Computed values

We ran PET-MAD-S 1.6 (machine-learned potential) on LiYRhAs [F-43m] and found that its lowest optical phonon at the zone centre (negative if imaginary) is 106.3 cm⁻¹. When KLuO2 [No. 194] is calculated with MS2, the mean electron mass is 0.39 m_e. We ran r2SCAN on LiMgPtSn [F-43m] and found that its lattice constant a is 6.438 Å, its density is 8.587 g/cm³ and its mean distance to the nearest neighbour is 2.788 Å. As measured, it has a = 6.368 Å (powder X-ray diffraction). When SrP [No. 187] (keeping the CaP lattice) is calculated with PBEsol, the calculated smallest direct gap is 0.863 eV. We ran r2SCAN on Ni2B [No. 140] (ε = +2.4% along [001], all other strain components zero) and found that its density of states within about 0.2 eV of the Fermi level is 0.572 states/eV per atom, its energy relative to the unstrained cell is 5.798 meV/atom and its uniaxial stress, positive in tension is 8.846 GPa. We ran PBEsol on CO2 [No. 72] and found that its energy of formation is -0.82 eV/atom. When Ag2HgSnS2Se2 [No. 5] is calculated with PBEsol, the energy of formation is -0.23 eV/atom. We ran PBEsol on K2Li4AsSb [No. 25] and found that its mean electron mass is 0.23 m_e. We ran r2SCAN on Ta3Ir5 [No. 38] and found that its density is 20.30 g/cm³, its mean distance to the nearest neighbour is 2.715 Å, its lattice constant a is 4.535 Å, its lattice constant b is 5.608 Å, its lattice constant c is 9.675 Å and its mean distance from the Ta site to its 12 nearest neighbours is 2.800 Å. When HfZr3N [No. 221] is calculated with PET-OMAD-S (machine-learned potential), the volume is 18.2 Å³/atom. When wurtzite ZnS [P63mc] is calculated with r2SCAN, the mean lattice thermal conductivity at 300 K is 38.03 W/(m K), the lattice thermal conductivity across the c axis at 300 K is 37.71 W/(m K), the lattice thermal conductivity along the c axis at 300 K is 38.67 W/(m K) and the mean lattice thermal conductivity at 300 K with a single isotope of each element is 42.09 W/(m K). In the lab, ZnS (F-43m) shows a thermal conductivity of 27 W/(m K) (300 K). In the lab, ZnS (phase not stated) shows a thermal conductivity of 27 W/(m K) (grade ZnS(m)). In the lab, ZnS (wurtzite, P63mc) shows a thermal conductivity of 27 W/(m K) (in the basal plane). We ran rev-vdW-DF2 on Ta4NbW [No. 12] and found that its calculated band gap is 0.00 eV. When CsRbK2Cd4As4 [C2/m] (+2.4% uniaxial strain along [001]) is calculated with MACE-MPA-0 (machine-learned potential), the energy relative to the unstrained cell is 3.078 meV/atom and the uniaxial stress, positive in tension is 1.240 GPa. When Li2InAlSeS3 [No. 1] (biaxially strained by -1.6% in the (001) plane) is calculated with BEEF-vdW, the energy relative to the unstrained cell is 1.715 meV/atom and the mean in-plane stress, positive in tension is -0.739 GPa. When Pt3Cd2 [No. 164] is calculated with r2SCAN (remark: doubtful: two programs disagree under PBEsol), the mean distance to the nearest neighbour is 2.819 Å and the lattice constant c is 11.46 Å. When antiperovskite Mg3NAs [Pm-3m] (at 5 GPa) is calculated with r2SCAN, the volume is 14.1 Å³/atom. We ran PBEsol on Ge3SnO6 [No. 148] and found that its elastic constant C13 is 37.05 GPa, its elastic constant C33 is 174.9 GPa, its elastic constant C44 is 64.22 GPa, its Poisson's ratio (Hill average) is 0.227, its longitudinal speed of sound in a polycrystal is 5.924 km/s and its transverse speed of sound in a polycrystal is 3.519 km/s. We ran BEEF-vdW on In6N2P3As [No. 156] and found that its calculated band gap is 0.00 eV. We ran PBEsol on Ag2ZnSiSe4 [No. 7] and found that its bulk modulus is 60 GPa. We ran vdW-DF-cx on MnFeTe2 [No. 115] and found that its volume is 20.9 Å³/atom. When LiSO3F [C2/m] (-1.5% biaxial strain in the (001) plane) is calculated with HSE06+D3(BJ), the volume is 12.4 Å³/atom. When unstrained LiSO3F (C2/m) is measured, the volume is 13.50 Å³/atom (diffraction). When HgIn4As4S [R3m] is calculated with TASK, the mean electron mass is 0.04 m_e. When Sn4Si3C [No. 156] (biaxially strained by +1.5% in the (0001) plane) is calculated with PBEsol (remark: without LO-TO splitting), the top optical phonon is 529 cm-1. We ran HSE06 on LaFe2In2B [No. 123] and found that its calculated band gap is 0.00 eV. When Zn7S2Se2Te3 [No. 160] is calculated with PBEsol, the density is 5.305 g/cm³, the mean distance to the nearest neighbour is 2.436 Å, the lattice constant a is 4.066 Å, the lattice constant c is 69.68 Å and the mean distance from the Zn site to its 4 nearest neighbours is 2.493 Å. We ran PBEsol on RbK2ReO4 [No. 82] and found that its static permittivity is 8.3. When tetragonal PbTiO3 [P4mm] (-2% uniaxial strain along [100]) is calculated with r2SCAN, the density is 7.548 g/cm³, the mean distance to the nearest neighbour is 1.977 Å, the shortest distance from O to its first shell of neighbours is 1.740 Å, the longest distance from O to its first shell of neighbours is 1.984 Å and the mean transverse strain is 1.363 %. Experimentally, unstrained PbTiO3 (P4mm) has a density of 7.9 g/cm³ (single crystal). When H4CuO2Br2 [No. 12] is calculated with PBEsol (remark: not the ground state), the net moment is 0.11 μB/atom. When Zr3CuGa5 [No. 189] is calculated with HSE06, the density of states within about 0.2 eV of the Fermi level is 0.476 states/eV per atom. We ran r2SCAN on Ba2SH2 [No. 139] and found that its volume is 22.8 Å³/atom. When Ba10CaLa [No. 139] (biaxially strained by +1% in the (100) plane) is calculated with r2SCAN, the density of states within about 0.4 eV of the Fermi level is 1.473 states/eV per atom, the energy relative to the unstrained cell is 0.847 meV/atom and the mean in-plane stress, positive in tension is 0.211 GPa. We ran AM05 on Mg2Zn2S3Se [No. 6] and found that its volume is 21.9 Å³/atom.